Calculated properties

Compound	Space group	lab value	Functional	Volume [Å³/atom]
SrCuSF	P4/nmm	volume = 16.94 Å³/atom (diffraction)	r2SCAN+rVV10	16.5
CuBe₂GaS₄	I4̄2m	-	r²SCAN	16.4
CaBe₂As₂	P3̄m1	-	r²SCAN	17.6
Ba₄Bi₂O	I4mm	-	r2SCAN+rVV10	37.1
Ni₈SiP₂	Immm	-	r²SCAN	10.7
LiSnSe₂	P1̄	-	r²SCAN	28.0
ZrZn₂Sn	P4₂/mmc	-	r²SCAN	18.1
Zn2SnS4	I-4	-	r²SCAN	22.4
CrGe₂	I4/mmm	-	r²SCAN	15.4
Ti₃VC₄	Cmmm	-	r²SCAN	9.8
ε-Zn(OH)₂	-	volume = 10.65 Å³/atom (5 K, diffraction)	r2SCAN+rVV10	10.3
Rh₃Ir₅	P4/mmm	-	r²SCAN	14.0